Simulation summary

- MgZnO2 (R-3m), +4.5% biaxial strain in the (0001) plane: r2SCAN+D3(BJ) E(ε) − E(0) 41.88 meV/atom, average in-plane stress (σ_xx + σ_yy)/2 (tensile > 0) 15.15 GPa
- tetragonal titanium orthosilicate (I-4m2, tetragonal): PBEsol+U calculated energy band gap 2.32 eV
- hexagonal WSiC2 (P6_3mc, hexagonal): PET-OMAD-S (machine-learned potential) bulk modulus 225 GPa
- AgInSe2 (R-3m): r2SCAN+D4 mean atomic volume 22.2 Å³/atom; vs experimental value: AgInSe2 (I-42d): volume = 27.27 Å³/atom (diffraction)
- MgGeN2 (P3m1): HSE06 calculated energy band gap 1.45 eV; vs experimental value: MgGeN2 (Pna21): band gap = 4.28 eV (film, optical transmittance)
- rhombohedral aluminium carbide, 5 GPa: PBEsol hole conductivity effective mass (directional harmonic mean) 0.759 m₀, modulus of rigidity (Hill average) 119.1 GPa, isotropic Young's modulus in the Voigt–Reuss–Hill (VRH) scheme 294.1 GPa, C11 357.8 GPa, C12 139.7 GPa
- rutile zinc difluoride (P4_2/mnm, tetragonal): PBE mean atomic volume 12.2 Å³/atom; vs experimental value: volume = 11.55 Å³/atom (diffraction)
- alpha-cesium chloride: PBEsol modulus of rigidity (Hill average) 10.85 GPa, isotropic Young's modulus in the Voigt–Reuss–Hill (VRH) scheme 27.23 GPa, C11 37.60 GPa, C12 8.99 GPa, C44 9.01 GPa, ν_H 0.255; vs experimental value: shear modulus = 10 GPa (cubic, 293 K, polycrystal average from single-crystal data), Young's modulus = 25 GPa (cubic, 293 K, polycrystal average from single-crystal data), C11 = 36.44 GPa (single crystal, 298 K), C12 = 9 GPa (CsCl type, 298 K), C44 = 8.04 GPa (CsCl type, single crystal, 298 K), Poisson's ratio = 0.27 (cubic, polycrystal, 293 K)
- rhombohedral ordered Ga0.5Al0.5N (R-3m, rhombohedral): PBE (remark: doubtful) hole conductivity effective mass (directional harmonic mean) 0.723 m₀
- trigonal AlB2N2P (P3m1, trigonal), -2% (0001) biaxial strain: r2SCAN strain perpendicular to the (0001) plane 0.628 %
- cubic boron arsenide: HSE06 calculated min. direct gap 4.181 eV; vs experimental value: smallest direct gap = 4.12 eV (298 K, ellipsometry)
- tetragonal Ir2RhPt (P4mm, tetragonal): PET-MAD-S 1.6 (machine-learned potential) bulk modulus 259 GPa
- NaPCO (R3m): r2SCAN calculated energy band gap 2.80 eV
- tetragonal NbRh (P4/mmm, tetragonal): PBEsol mean atomic volume 15.3 Å³/atom; vs experimental value: volume = 15.38 Å³/atom (diffraction)
- tetragonal B2AsSb (P-4m2, tetragonal), +3.6% equibiaxial strain in (001), other strain components zero: PW91 calculated min. direct gap 0.697 eV
- Mg4NiAg3Sb4 (P-43m): PBEsol ρ 6.265 g cm⁻³, average nearest-neighbor distance ⟨d_NN⟩ 2.675 Å, unit-cell parameter a 6.351 Å, average distance from Ni to its 8 nearest neighbors 2.642 Å, average distance from Ag to its 8 nearest neighbors 2.788 Å
- rutile SnO2 (P42/mnm), -1% biaxial strain in the (001) plane: rigid-ion Morse (force field) mean atomic volume 11.8 Å³/atom; vs experimental value: unstrained SnO2 (P42/mnm): volume = 11.91 Å³/atom (diffraction)
- Li3Sb (Fm-3m), +1.6% biaxial strain in the (001) plane, other dimensions held: MS2 hole conductivity effective mass (directional harmonic mean) 0.302 m₀, E(ε) − E(0) 2.044 meV/atom, average in-plane stress (σ_xx + σ_yy)/2 (tensile > 0) 1.157 GPa
- L12 Ni3Ge (Pm-3m, cubic), 12 GPa: r2SCAN lowest q = 0 optical phonon frequency ν_opt (minus sign if imaginary) 191.3 cm^-1
- B2 AuZn, 20 GPa: rev-vdW-DF2 (remark: without LO-TO splitting) maximum zone-center phonon frequency (no LO-TO splitting) 187 cm^-1
- α-alane, +0.75% (0001) biaxial strain: PBE calculated energy band gap 2.10 eV; vs experimental value: unstrained AlH3 (R-3c): optical gap = 3.72 eV (powder, UV-vis diffuse reflectance absorption edge)
- cubic NiGa (Pm-3m, cubic), lattice fixed to that of RuGa: LDA magnetization M 0.00 μB/atom
- cubic rhenium trioxide, -1.5% strain applied along the [110] axis: PET-OMAD-S (machine-learned potential) E(ε) − E(0) 2.241 meV/atom, axial stress under uniaxial loading (tensile positive) -3.620 GPa
- tetragonal ScGaAl2N4 (P-42m, tetragonal): HSE06 calculated min. direct gap 4.747 eV